{"formula": "cubic HfScZn2", "sg": "Fm-3m", "xc": "PBEsol", "volume [Å³ per atom]": 17.6}
{"formula": "tetragonal NbAgIn2", "sg": "P4/mmm", "xc": "MACE-MPA-0 (machine-learned potential)", "volume [Å³ per atom]": 19.6}
{"formula": "monoclinic CuBrCl", "sg": "P21/m", "xc": "HSE06+D3(BJ)", "remark": "doubtful", "volume [Å³ per atom]": 22.9}
{"formula": "C3Si7", "sg": "Imm2", "xc": "GFN1-xTB (tight binding)", "volume [Å³ per atom]": 15.4}
{"formula": "triclinic Se5S3", "sg": "P1", "case": "under 6 GPa", "xc": "rVV10", "volume [Å³ per atom]": 22.7}
{"formula": "rhombohedral Zn3GaAlSe6", "sg": "R3m", "xc": "PBEsol", "volume [Å³ per atom]": 22.3}
{"formula": "cubic IrNiCuAl", "sg": "F-43m", "xc": "WC", "volume [Å³ per atom]": 12.4}
{"formula": "rhombohedral In4Al3P6As", "sg": "R3m", "xc": "HSE12", "volume [Å³ per atom]": 23.6}
{"formula": "tetragonal TaGa2Al3", "sg": "P-4m2", "xc": "PBEsol", "volume [Å³ per atom]": 16.6}
{"formula": "monoclinic Pt2Cu2AsPS4", "sg": "Cm", "case": "under 8 GPa", "xc": "HISS+SOC", "volume [Å³ per atom]": 15.9}
{"formula": "HP-bismuth oxide", "sg": "P31c", "case": "-0.8% (0001) biaxial strain", "xc": "r²SCAN0+SOC", "volume [Å³ per atom]": 15.8, "experimental value": "unstrained Bi2O3 (P-421c): volume 16.91 Å³/atom (diffraction)"}
{"formula": "tetragonal CuAlI4", "sg": "I-4", "xc": "PET-MAD-S 1.6 (machine-learned potential)", "volume [Å³ per atom]": 37.0}
{"formula": "orthorhombic MgCu2SiS2Se2", "sg": "Fmm2", "xc": "optB88-vdW", "volume [Å³ per atom]": 20.6}
{"formula": "Ti4As4Te3Se", "sg": "C2", "xc": "PBEsol", "remark": "doubtful: it relaxed to a cell whose proportions differ from the given one's by over 8%", "volume [Å³ per atom]": 19.0}
{"formula": "monoclinic NiCu2Sn4", "sg": "C2/m", "xc": "LDA", "volume [Å³ per atom]": 18.1}
{"formula": "tetragonal trititanium aluminide (Ti3Al)", "sg": "I4/mmm", "xc": "PET-OMAD-S (machine-learned potential)", "volume [Å³ per atom]": 16.2, "experimental value": "Ti3Al (P63/mmc): volume 16.72 Å³/atom (300 K, diffraction)"}
{"formula": "monoclinic NbTaC", "sg": "P21/m", "xc": "SevenNet-0 (machine-learned potential)", "volume [Å³ per atom]": 14.2}
{"formula": "Li2O", "sg": "Pnma", "case": "+0.5% uniaxial strain along [010]", "xc": "PBEsol", "volume [Å³ per atom]": 7.6, "experimental value": "unstrained Li2O (Fm-3m): volume 8.22 Å³/atom (diffraction)"}
{"formula": "hexagonal V2AsC", "sg": "P63/mmc", "xc": "r²SCAN+rVV10", "volume [Å³ per atom]": 11.7}
{"formula": "K2NiF4-type Sr2VO4", "xc": "TM", "volume [Å³ per atom]": 13.2, "experimental value": "volume 13.22 Å³/atom (diffraction)"}
{"formula": "tetragonal VGeAs", "sg": "I4mm", "xc": "PBEsol", "volume [Å³ per atom]": 14.4}
{"formula": "tetragonal Cs2NaAuO", "sg": "P4/mmm", "xc": "HSE06", "volume [Å³ per atom]": 33.0}
{"formula": "orthorhombic Al5Sn", "sg": "Cmmm", "xc": "PBEsol", "volume [Å³ per atom]": 18.0}
{"formula": "CaAuGa6", "sg": "P4/mmm", "xc": "MACE-MPA-0 (machine-learned potential)", "volume [Å³ per atom]": 20.5}